[SevenNet-l3i5 (machine-learned potential)] ScAlInGaO6 in R3: cell volume per atom = 10.9 Å³ per atom
[r²SCAN] BaAlGe in P-6m2: cell volume per atom = 28.4 Å³ per atom
[GGA-PBEsol] TaWSi4 in Cmmm: cell volume per atom = 13.8 Å³ per atom
[MACE-MPA-0 (machine-learned potential)] ilmenite cadmium metastannate in R-3: cell volume per atom = 13.5 Å³ per atom
[GGA-PBE] NaLiTaNbO6 in R3: cell volume per atom = 11.7 Å³ per atom
[PET-OMat-S (machine-learned potential)] Si2CGe in P3m1: cell volume per atom = 15.3 Å³ per atom
[SevenNet-0 (machine-learned potential)] LaRhSi3 in I4mm: cell volume per atom = 18.2 Å³ per atom
[PET-OMAD-S (machine-learned potential)] LiLu2Pt in Fm-3m: cell volume per atom = 19.7 Å³ per atom
[LDA] HgS (mercuric sulfide) in P63mc: cell volume per atom = 25.1 Å³ per atom [measured: HgS (F-43m): volume 25.05 Å³/atom (diffraction)]
[GGA-PBEsol] SnGe2N4 in Pm: cell volume per atom = 13.5 Å³ per atom
[PET-MAD-S 1.6+D3(BJ) (machine-learned potential)] alpha-platinum(IV) oxide in P-3m1: cell volume per atom = 11.5 Å³ per atom
[GGA-PBEsol] In2BAlSb4 in P1: cell volume per atom = 28.7 Å³ per atom
[GGA-PBE] HfAuGa in P-6m2: cell volume per atom = 18.3 Å³ per atom
[GGA-PBEsol] Mg3ZnTeSe3 in Imma: cell volume per atom = 21.3 Å³ per atom
[r²SCAN] Pt3Au in Pm-3m: cell volume per atom = 15.8 Å³ per atom
[r²SCAN] YLaSiGeO7 in P1: cell volume per atom = 14.3 Å³ per atom
[RPBE] NiRuSi4 in P4/mmm: cell volume per atom = 14.5 Å³ per atom
[WC] ScAlN2 in C2/m: cell volume per atom = 9.9 Å³ per atom
[GGA-PBE] GaSb in P4/nmm: cell volume per atom = 26.0 Å³ per atom
[GGA-PBE] In3AsP2 in P4mm: cell volume per atom = 22.9 Å³ per atom
[GGA-PBEsol] HfSi (hafnium monosilicide) in P63/mmc: cell volume per atom = 19.6 Å³ per atom [measured: HfSi (Pnma): volume 16.97 Å³/atom (diffraction)]
[PBE+D3(BJ)] BiSbTe3 in P21/m: cell volume per atom = 32.4 Å³ per atom
[GGA-PBEsol] EuAg5 in P6/mmm: cell volume per atom = 20.3 Å³ per atom [measured: volume 21.17 Å³/atom (diffraction)]
[PET-OMat-S (machine-learned potential)] RuVO4 in P21/c: cell volume per atom = 9.7 Å³ per atom
[vdW-DF-cx] CaZn2Cu3 in Cmmm: cell volume per atom = 15.5 Å³ per atom
[rev-vdW-DF2] CsRbCd2Br6 in Fm-3m: cell volume per atom = 34.0 Å³ per atom
[GGA-PBEsol] Hf2TaC3 in Immm: cell volume per atom = 11.8 Å³ per atom
[PET-OMat-S (machine-learned potential)] Ni2GeSi in Pmc21: cell volume per atom = 12.9 Å³ per atom
[PET-MAD-S 1.6 (machine-learned potential)] L10 AuCu in P4/mmm: cell volume per atom = 14.6 Å³ per atom [measured: volume 14.39 Å³/atom (diffraction)]
[SevenNet-0 (machine-learned potential)] Li3ZnSn in R3m: cell volume per atom = 17.0 Å³ per atom
[r²SCAN+rVV10] AlBNP in P-6m2: cell volume per atom = 14.8 Å³ per atom
[GGA-PBEsol] Sr2HfGeO6 in Fm-3m: cell volume per atom = 12.2 Å³ per atom